Computed values

Experimentally, GaP (phase not stated) at ambient pressure has a band gap of 2.26 eV (near room temperature). rhombohedral gallium phosphide (#166) (under 4 GPa pressure) was studied in PBE, where its calculated band gap equals 0.70 eV.
Measurements on CdSe (F-43m) find a band gap of 1.7 eV (sphalerite, 300 K, direct). Within HSE06, zinc-blende CdSe (F-43m) is found to have a calculated band gap of 1.23 eV.
TiSi7C8 (P3m1) (-4.5% biaxial strain in the (0001) plane) was studied in PBE, where its calculated band gap equals 0.33 eV.
Within HSE06@PBE, Cs2SiCl2F4 (I4/mmm) (-1% biaxial strain in the (110) plane) is found to have a calculated band gap of 7.00 eV.
When MgZnO2 (alloy, P63mc) is measured, the band gap is 4.5 eV (film). MgZnO2 (P3m1) (+1.6% biaxial strain in the (0001) plane) was studied in PBE, where its calculated band gap equals 1.70 eV.
Experiment gives GaAlO3 (alloy, R-3c) a band gap of 6.45 eV (film, XPS energy-loss onset). Within rSCAN, rhombohedral GaAlO3 (#161) (in the LuAlO3 lattice) is found to have a calculated band gap of 2.98 eV.
orthorhombic HfSn3O8 (#25) (in the HfZr3O8 lattice) was studied in vdW-DF-cx, where its calculated band gap equals 1.43 eV.
Within LAK, trigonal SnSi5C6 (#156) (under 15 GPa pressure) is found to have a calculated band gap of 1.41 eV.
Within LDA, cubic Rb2WCl6 (#225) (under 2 GPa pressure) is found to have a calculated band gap of 0.00 eV.
Experiment gives unstrained InS (orthorhombic, Pnnm) a band gap of 1.9 eV. Within revPBE+D3, tetragonal indium monosulfide (#140) (ε_[110] = -2.25%, uniaxial) is found to have a calculated band gap of 0.39 eV.
Within PBE, a two-dimensional (2D) nanosheet of InSbSe3 is found to have a calculated band gap of 0.73 eV.
Within r2SCAN, monoclinic ScInGa2Al2N6 (#8) is found to have a calculated band gap of 2.45 eV.
Sn2Ge5Si5 (P1) (+1.5% shear strain between [010] and [001]) was studied in PBEsol (remark: doubtful: it relaxed to a cell whose proportions differ from the given one's by over 8%), where its calculated band gap equals 0.00 eV.
Within r2SCAN, orthorhombic ordered WGe0.25Si1.75 (#38) (under 4 GPa pressure) is found to have a calculated band gap of 0.00 eV.
cubic IrCoAl2 (#225) was studied in PBEsol, where its calculated band gap equals 0.00 eV.
tetragonal TiSi5N8 (#82) (under 3 GPa pressure) was studied in GLLB-SC, where its calculated band gap equals 4.53 eV.
hexagonal CuMg4As3 (#187) (under 2 GPa pressure) was studied in PBEsol, where its calculated band gap equals 0.00 eV.
Within B3LYP, orthorhombic Pb3CdTe4 (#74) is found to have a calculated band gap of 0.89 eV.
rhombohedral YLu2ScO6 (#146) ((11-20) biaxial strain, ε = +0.5%) was studied in optB88-vdW, where its calculated band gap equals 4.14 eV.
When unstrained ScN (Fm-3m) is measured, the band gap is 0.9 eV. Within r²SCAN+SOC, rock salt scandium nitride (in the HfN lattice) is found to have a calculated band gap of 0.33 eV.
As measured, MoSSe (Janus 1H monolayer, P3m1) has an optical gap of 1.75 eV (monolayer, 77 K, photoluminescence). Within rVV10, trigonal MoSSe (#156) is found to have a calculated band gap of 0.00 eV.
Within PBE0, K3RbSeTe4 (Imm2) is found to have a calculated band gap of 1.80 eV.
As measured, Ba2ZrTiO6 (alloy, Pm-3m) has a band gap of 3.3 eV (diffuse reflectance). Within PBE, Ba2ZrTiO6 (Amm2) is found to have a calculated band gap of 2.18 eV.
Within HSE06, rhombohedral GST124 (#160) is found to have a calculated band gap of 0.41 eV.
trigonal ordered Mg0.5Cd0.5S (#156) was studied in HSE06@PBE, where its calculated band gap equals 2.80 eV.
monoclinic BaSrAs4O12 (#10) was studied in PBE0@PBE, where its calculated band gap equals 5.94 eV.
tetragonal ordered AlP0.5Sb0.5 (#115) was studied in LDA, where its calculated band gap equals 0.55 eV.
Within HSE06@PBE, LuAlO3 (R3c) is found to have a calculated band gap of 6.98 eV.
Experimentally, unstrained YN (Fm-3m) has a band gap of 1.5 eV. cubic yttrium nitride (#225) (in the InN lattice) was studied in HSE06 (remark: doubtful: the step to a band edge, which was taken from another method's bands, may not hold here), where its calculated band gap equals 0.89 eV.
orthorhombic Nb3MoSe8 (#25) (+3% equibiaxial strain in (010), other strain components zero) was studied in PBE, where its calculated band gap equals 0.00 eV.
Measurements on unstrained PtTe (R-3m) find a band gap of 0 eV (a metal, no gap). Within PBEsol, PtTe (R-3m) (+1% biaxial strain in the (0001) plane) is found to have a calculated band gap of 0.00 eV.
tetragonal Mg2SnSiN4 (#82) was studied in HSE06@PBE, where its calculated band gap equals 3.54 eV.